Calculations on V substituting for Hf (site 1 of 2) in Hf2Si3C5 [Cm] (1 in 6) with GGA-PBE (remark: doubtful: it relaxed to a cell whose proportions differ from the given one's by over 8%) yield a total magnetic moment per cell of 0.751 μB and a largest local spin magnetic moment μ<sub>spin</sub> of 0.376 μB. Calculations on α-Ta<sub>2</sub>C [P-3m1] with GGA-PBEsol yield an a-axis lattice constant of 3.098 angstrom, a unit cell dimension c of 4.924 angstrom, a ρ of 15.17 g cm⁻³, a mean nearest-neighbour (NN) spacing of 2.180 angstrom and a shortest interatomic contact of 2.180 angstrom. As measured, Ta2C (P-3m1) has a = 3.104, c = 4.939 Å (anti-CdI2 type, neutron powder diffraction) and a density of 15.04 g/cm³ (X-ray). Calculations on a sheet of LaYTe6 [Amm2] (1 layer) with LDA yield a ΔE<sub>f</sub> of -1.0 eV per atom. With GGA-PBE, we obtain for monoclinic CdGa<sub>2</sub>S<sub>4</sub> [C2] an average electron effective mass of 0.22 m0. Experimentally, CdGa2S4 (I-4) has an electron mass of 0.21 m_e (single crystal, along c, 10 K, analysis of measured exciton spectra). Calculations on a neutral Hf antisite on the Zr site in monoclinic Hf<sub>3</sub>ZrN<sub>4</sub> [Cm] (40-atom cell) with r²SCAN yield a mean density of states in a window of roughly ±0.4 eV centred on E<sub>F</sub> of 0.236 states/eV per atom. With HSE06@PBE, we obtain for the (010) surface of monoclinic GeSiO<sub>4</sub> [P2<sub>1</sub>/c] (8.7 Å film) a computed direct gap E<sub>g</sub>,dir of 4.585 eV. Calculations on the (010) surface of orthorhombic Ti<sub>2</sub>CN [Pmmn] (6.4 Å film) with GGA-PBEsol yield a mean density of states in a window of roughly ±0.2 eV centred on E<sub>F</sub> of 0.297 states/eV per atom. With PBE+U, we obtain for the (11-20) surface of rhombohedral CoAlO<sub>3</sub> [R-3] (7.2 Å film) (remark: doubtful: it includes the strain energy of another functional's geometry) a γ<sub>surf</sub> of 2.3 J/m². With GGA-PBEsol, we obtain for a substitutional Ga impurity at the Si site in CaF2-type CoSi<sub>2</sub> (1 in 16) a substitution energy of 0.8 eV. Calculations on the (11-20) surface of rhombohedral Ga<sub>2</sub>NAs [R3m] (5.4 Å film) with GGA-PBEsol yield a mean nearest-neighbour (NN) spacing of 2.040 angstrom, a height difference between the highest and lowest nuclei in the film of 4.525 angstrom and a shortest interatomic contact of 1.871 angstrom. With GGA-PBEsol, we obtain for the (10-10) surface of hexagonal Pd<sub>2</sub>Ge (5.8 Å film) a mean nearest-neighbour (NN) spacing of 2.480 angstrom, a height difference between the highest and lowest nuclei in the film of 4.194 angstrom and a shortest interatomic contact of 2.466 angstrom. Calculations on rhombohedral LaYSc<sub>2</sub>O<sub>6</sub> [R3] with GGA-PBEsol (remark: doubtful) yield a harmonic mean of the directional hole effective masses of 2.268 m0. With GGA-PBEsol, we obtain for a (100) film of WO2 (about 10 Å thick) a mean density of states in a window of roughly ±0.2 eV centred on E<sub>F</sub> of 0.333 states/eV per atom. With PET-OMAD-S (machine-learned potential), we obtain for the (110) surface of BaCaSi4 [C2221] (6.5 Å film) a γ<sub>surf</sub> of 0.6 J/m². With r²SCAN, we obtain for orthorhombic Nb<sub>2</sub>S<sub>3</sub>Te [Pmn2<sub>1</sub>] a mean density of states in a window of roughly ±0.4 eV centred on E<sub>F</sub> of 0.619 states/eV per atom. Calculations on monoclinic Ga<sub>3</sub>AsPN [P2<sub>1</sub>] with GGA-PBEsol yield a ρ of 5.255 g cm⁻³, a mean nearest-neighbour (NN) spacing of 2.113 angstrom, an a-axis lattice constant of 6.316 angstrom, a b of 5.979 angstrom, a unit cell dimension c of 6.347 angstrom and a conventional unit cell angle β of 119.8 degrees.